compound & space group & method & theoretical Eg [eV] & experimental value \\
\hline
zinc-blende magnesium telluride & - & r2SCAN & 3.09 & band gap 3.6 eV \\
Al7RbO2N6 & I-4m2 & HSE06 & 4.83 & - \\